Computed values

With GFN1-xTB (tight binding), we obtain for NbPt3S8 [P-3m1] ((0001) in-plane biaxial strain of +2.4%) (remark: doubtful: it relaxed to a cell whose proportions differ from the given one's by over 8%) a calculated band gap of 0.00 eV.
Calculations on TiCo4Al3 [P4/mmm] with DFT (PBEsol) yield a mean atomic volume of 11.6 A^3/atom.
With DFT (r2SCAN), we obtain for NbMo5 [P-3m1] a cell parameter a of 4.488 Å, a c lattice constant of 5.492 Å, a mass density of 9.926 g/cc and an average nearest-neighbor distance of 2.736 Å.
With DFT (LDA), we obtain for Hf3S4SeTe [P3m1] ((0001) in-plane biaxial strain of -0.8%) a calculated band gap of 0.00 eV.
With DFT (PBEsol), we obtain for MoNbCN [C2/m] a mean atomic volume of 10.5 A^3/atom.
Calculations on Na3Sc3Ga2N6 [P-6] with DFT (PBEsol) (remark: doubtful: it includes the strain energy of another functional's geometry) yield a heat of formation of -0.78 eV per atom.
With PET-OMAD-S+D3(BJ) (machine-learned potential), we obtain for YScGaN3 [Imm2] a heat of formation of -1.40 eV per atom.
Calculations on ordered Ga0.2Al0.8P0.4As0.6 [R3m] with hybrid DFT (HSE06) yield a calculated direct gap Eg,dir of 2.518 eV.
With DFT (r2SCAN), we obtain for Zn2Co2CuO5 [Amm2] a mean atomic volume of 10.2 A^3/atom.
With G0W0+BSE, we obtain for AgNbWO6 [P-421m] a binding energy of the first direct exciton of 0.598 eV, a power reflection coefficient at 589 nm of 18.16 % and a RI at 589 nm of 2.485.
Calculations on ZrPdCuIn [P-43m] with DFT (PBEsol) yield a heat of formation of -0.53 eV per atom.
With PET-MAD-S 1.6 (machine-learned potential), we obtain for ordered Mg0.25Hg0.75S [R3m] a mean atomic volume of 25.3 A^3/atom.
Calculations on CrPt4Au3 [I4/mmm] with DFT (LDA) yield a total magnetic moment per atom of 0.35 μB per atom.
With BEEF-vdW, we obtain for CoPt3 [Pm-3m] (+0.75% [110] uniaxial strain) a calculated band gap of 0.00 eV.
With DFT (PBEsol), we obtain for Nb2Co3NiSi4 [P-4m2] a DOS within ~0.2 eV of EF of 0.570 states/eV per atom, a spin polarisation in the vicinity of the Fermi level of 5.27 %, a maximum site-projected spin moment of 0.295 Bohr magnetons, a VRH shear modulus G of 103.2 GPa, an isotropic Young's modulus in the Voigt–Reuss–Hill (VRH) scheme of 267.1 GPa and a C11 of 321.9 GPa.
With PET-OMAD-S (machine-learned potential), we obtain for Ca2NiN2 [C2/m] (-0.5% [010] uniaxial strain) a mean atomic volume of 14.6 A^3/atom. When unstrained Ca2NiN2 (I4/mmm) is measured, the volume is 15.56 Å³/atom (297 K, diffraction).